Simulation summary

## tetragonal La5Ga2Te (space group No. 140)
r2SCAN results
Ga 4p orbital occupancy per atom: 2.1
occupied Ga 4p band center relative to the Fermi level: -1.26 eV
Te 5s orbital occupancy per atom: 1.6
occupied Te 5s band center relative to the Fermi level: -12.16 eV
Te 5p orbital occupancy per atom: 4.4
occupied Te 5p band center relative to the Fermi level: -4.00 eV

## triclinic HgWCl4 (space group No. 2)
r2SCAN+U+rVV10 results
separation of the two highest valence bands in the VBM spin channel: 0.05 eV

## La2Mo2O7 (space group I41/a)
r2SCAN+U results
onset of opposite-spin states below the top of the valence band: 2.18 eV
spin splitting between the conduction band edges: 1.34 eV

## tetragonal Rh6IrAl (space group No. 123)
r2SCAN results
400–700 nm absorption cross section per volume of a sphere in water in the small-particle limit: 8.2 μm²/μm³
700–1350 nm absorption cross section per volume of a sphere in water in the small-particle limit: 1.8 μm²/μm³

## hexagonal HfZrCu2Ga2 (space group No. 187)
r2SCAN results
modulus of elasticity in shear: 89.5 GPa
tensile modulus: 220 GPa
Poisson's ratio (μ): 0.23
density ρ: 9.11 g cm⁻³
B: 135 GPa
universal anisotropy factor AU: 0.11

## tetragonal Zr5Si2Sb (space group No. 140)
r2SCAN results
modulus of elasticity in shear: 75.0 GPa
tensile modulus: 188 GPa
Poisson's ratio (μ): 0.25
density ρ: 6.51 g cm⁻³
B: 126 GPa
universal anisotropy factor AU: 0.23

## monoclinic Pt3GeSi2 (space group No. 11)
r2SCAN results
heat of formation: -0.54 eV per atom

## Cs2GeTe2S (space group C2/m)
r2SCAN+rVV10 results
minimum germanium–sulfur bond distance d_min: 2.31 Å
minimum germanium–tellurium bond distance d_min: 2.52 Å
minimum cesium–tellurium bond distance d_min: 3.70 Å

## monoclinic C4H8Cl2O (space group No. 15)
r2SCAN+rVV10 results
mean atoms-in-molecules (AIM) charge on C: 0.27 e
mean atoms-in-molecules (AIM) charge on H: 0.08 e
mean atoms-in-molecules (AIM) charge on O: -1.22 e
mean atoms-in-molecules (AIM) charge on Cl: -0.26 e

## tetragonal Y3Pt5Cu2 (space group No. 127)
r2SCAN results
density of states at the Fermi energy: 0.38 per eV per atom

## orthorhombic VAl (space group No. 65)
r2SCAN + SOC results
magnetocrystalline anisotropy constant: 0.21 MJ/m³
MAE: 0.037 meV per magnetic atom

## CmMnSbO (space group P4/nmm)
r2SCAN results
Cm 6d electron count per atom (filled states): 1.4
occupied Cm 6d band center relative to the VBM: -4.45 eV
Cm 5f electron count per atom (filled states): 7.1
occupied Cm 5f band center relative to the VBM: -3.19 eV
Mn 3d orbital occupancy per atom: 5.5
occupied Mn 3d band center relative to the valence band maximum: -3.29 eV

## rhombohedral MgZrP2 (space group No. 166)
r2SCAN results
position of the reflectivity dip: 440 nm
reflectivity at the bottom of the spectral dip: 28 %

## YMg4Pd2 (space group P42/mnm)
r2SCAN results
mean atoms-in-molecules (AIM) basin volume for Y: 17.7 Å3
mean atoms-in-molecules (AIM) basin volume for Mg: 9.2 Å3
mean atoms-in-molecules (AIM) basin volume for Pd: 45.1 Å3

## MgPd3Sb (space group P2/m)
r2SCAN results
400–700 nm absorption cross section per volume of a sphere in water in the small-particle limit: 20 μm²/μm³
700–1350 nm absorption cross section per volume of a sphere in water in the small-particle limit: 5.3 μm²/μm³

## Gd2Fe17C3 (space group R-3m)
r2SCAN results
mean atoms-in-molecules (AIM) basin volume for Gd: 16.0 Å3
mean atoms-in-molecules (AIM) basin volume for Fe: 12.5 Å3
mean atoms-in-molecules (AIM) basin volume for C: 10.5 Å3

## tetragonal Hf9TiIn2 (space group No. 123)
r2SCAN results
In NQCC (absolute value): 48.8 MHz
highest In NQR frequency: 8.14 MHz

## tetragonal Hf2NbZn (space group No. 123)
r2SCAN results
interband imaginary permittivity ε″ at 3 eV: 19
interband imaginary permittivity ε″ at 5 eV: 11

## tetragonal Ti12RhIn3 (space group No. 123)
r2SCAN results
minimum titanium–rhodium bond distance d_min: 2.72 Å
smallest titanium–titanium separation d_min: 2.72 Å
minimum titanium–indium bond distance d_min: 2.93 Å

## Hf5Co6Al (space group Immm)
r2SCAN results
D(EF) with spin-orbit interaction: 0.32 per eV per atom
cohesive energy including spin-orbit coupling: 5.56 eV per atom

## Na2CoTe2F (space group P-3m1)
HSE06 results
theoretical energy band gap: 0.25 eV

## triclinic copper(II) hexafluorotitanate (space group No. 2)
r2SCAN shifted to the HSE06 gap results
zero-frequency electronic refractive index: 1.56
ε∞: 2.45
589 nm refractive index: 1.58
optical anisotropy Δn in the long-wavelength limit: 0.050
birefringence value (Δn) at λ = 589 nm: 0.053
Abbe number Vd: 52

## hexagonal NbVGaC (space group No. 186)
r2SCAN results
spectral reflectance R(λ) at 450 nm: 53 %
spectral reflectance R(λ) at 550 nm: 50 %
spectral reflectance R(λ) at 633 nm: 47 %
spectral reflectance R(λ) at 650 nm: 46 %

## hexagonal Zr2Cu3Al (space group No. 194)
r2SCAN results
mean atoms-in-molecules (AIM) basin volume for Zr: 16.0 Å3
mean atoms-in-molecules (AIM) basin volume for Cu: 16.7 Å3
mean atoms-in-molecules (AIM) basin volume for Al: 12.0 Å3

## tetragonal HfCuGe (space group No. 139)
r2SCAN results
400–700 nm absorption cross section per volume of a sphere in water in the small-particle limit: 13 μm²/μm³
700–1350 nm absorption cross section per volume of a sphere in water in the small-particle limit: 6.4 μm²/μm³

## orthorhombic Cr2AsN (space group No. 59)
r2SCAN results
net magnetic moment μ: 0.00 μB/atom

## monoclinic Rb3HClF (space group No. 11)
HSE06 results
theoretical energy band gap: 4.53 eV

## hexagonal Sc6MgTe2 (space group No. 189)
r2SCAN results
principal EFG component Vzz at the Mg site: 0.73 ×10²¹ V/m²
asymmetry parameter η of the Mg EFG tensor: 0.00
Mg NQCC (absolute value): 3.51 MHz
highest Mg NQR frequency: 1.05 MHz
principal EFG component Vzz at the Te site: -6.25 ×10²¹ V/m²
asymmetry parameter η of the Te EFG tensor: 0.00

## tetragonal LaNiP2 (space group No. 119)
r2SCAN results
interband imaginary permittivity ε″ at 3 eV: 10
interband imaginary permittivity ε″ at 5 eV: 7.9

## ε-gallium selenide
r2SCAN+rVV10 results
valence-band hole effective mass within the ab plane: 1.6 m0
hole mass parallel to the c-axis: 0.15 m0
observed: hole mass = 1.1 m_e (epsilon (AB stacking), in the basal plane, 85 K, ARPES)

## orthorhombic magnesium silver antimonide (space group No. 62)
r2SCAN results
Ag 4d orbital occupancy per atom: 9.9
occupied Ag 4d band center relative to the Fermi level: -5.53 eV
Sb 5s orbital occupancy per atom: 1.8
occupied Sb 5s band center relative to the Fermi level: -9.82 eV
Sb 5p orbital occupancy per atom: 4.6
occupied Sb 5p band center relative to the Fermi level: -3.04 eV

## trigonal CdThTeO6 (space group No. 163)
r2SCAN results
ΔE(VB1–VB2): 0.00 eV